Calculated properties

According to r²SCAN, Lu3Ir2Ge3 (space group Cmcm) has a volume of 19.0 Å³ per atom. In experiments on Lu3Ir2Ge3 (Cmcm), the volume is 19.00 Å³/atom (diffraction). According to r²SCAN+rVV10, TlPu2Br6 (space group P-31m) has a nearest neighbours (Pu–Br) of 2.94 Å and a nearest neighbours (Tl–Br) of 3.28 Å. According to r²SCAN, La2Rh5Zn2In (space group P4/mbm) has an interband ε2 (3 eV) of 14 and an interband ε2 (5 eV) of 9.1. At the r²SCAN level, CuAuSb (space group P4/nmm) shows an energy of formation of 0.02 eV per atom. At the r²SCAN level, Sr6HoSc(BO3)6 (space group R-3) shows a hole mass (in the ab plane) of 11 m_e and a hole mass (along c) of 6.1 m_e. According to HSE06, InTi5Se8 (space group C2/m) has a sizes of the largest moments within atomic spheres (Ti) of 0.83 μB. At the r²SCAN+rVV10 level, La3Te4 (space group I-43d) shows a states at the Fermi level per eV per atom of its element (La 5d) of 1.37, a states at the Fermi level per eV per atom of its element (La 4f) of 0.40, a states at the Fermi level per eV per atom of its element (Te 5s) of 0.021 and a states at the Fermi level per eV per atom of its element (Te 5p) of 0.10. According to r²SCAN+rVV10 shifted to the HSE06 gap, Ag3NbTe4 (space group P-43m) has a refractive index at long wavelengths of 2.86, an electronic permittivity of 8.15, a refractive index at 589 nm of 3.55, an onset of direct absorption at 1 per μm of 2.24 eV, a calculated onset above band gap of 0.60 eV and an onset of direct absorption at 10 per μm of 2.38 eV. According to r²SCAN, ZnMnCrS4 (space group Imma) has a mean Bader charge (Zn) of 0.97 e, a mean Bader charge (Mn) of 1.36 e, a mean Bader charge (Cr) of 1.43 e and a mean Bader charge (S) of -0.94 e. At the r²SCAN level, YSb5O12 (space group R-3m) shows an energy of formation of -1.84 eV per atom. According to HSE06, Ba2Cu2PtO6 (space group R-3m) has a calculated band gap of 2.11 eV. According to r²SCAN, RhIr2Ga8 (space group C2/m) has a resistivity times mean free path along worst axis of 31.4 ×10⁻¹⁶ Ω m².